DFT results

Formula	Symmetry	Case	Functional	Remark	Calculated band gap [eV]	experiment
silver iron oxide	P63/mmc, #194	90° spin spiral	WC	-	0.00	AgFeO2 (3-layer polytype, R-3m): optical gap 1.82 eV (powder, diffuse reflectance)
Ge2H12B2N2	P21/c, #14	under 4 GPa	GW (G0W0@PBEsol)	-	5.25	-
Sc4ZrFe5	P4/mmm	at 6 GPa	GGA-PBEsol	-	0.00	-
MgAl2SnO6	R3	-	r2SCANh	-	5.09	-
Pt2Ni3Pb4	P3m1, #156	under 3 GPa	HSE	-	0.00	-
Co3Si	Pm-3m, #221	treated as non-magnetic	LDA	-	0.00	Co3Si (phase not stated): band gap 0 eV (metallic, no gap)
CrPt	P4/mmm	-	PBEsol+DMFT	-	0.00	-
V4Fe5Ga	P4/mmm	-	WC	-	0.00	-
SrTiNiAs2	I-4m2, #119	-	HSE	doubtful	0.42	-
Ge2Te5	C2/m	+3.6% shear strain between [100] and [010]	optPBE-vdW	doubtful: the gap is so narrow that the bands may be crossed or inverted	0.11	-
InAl6Sb7	R3, #146	same cell size and shape as InGa6Sb7	HSEsol	-	1.69	-
Sr2BiAsO2Te3	Cm	on the lattice of Sr2BiSbO2Te3	HSE12s	-	1.12	-
AuCoO2	P63/mmc, #194	-	HISS+SOC	-	1.74	-
ScNiCr2O6	R3, #146	-3.6% [11-20] uniaxial strain, lateral dimensions fixed	r²SCAN	-	0.00	-
Y4Sc3	I4/mmm, #139	-	optB88-vdW	-	0.00	-
wurtzite zinc monosulfide	-	shear strain of +2.4% between the [1-100] and [11-20] directions	HSE	-	3.30	unstrained ZnS (2H, P63mc): band gap 3.91 eV (2 K, gap at Gamma)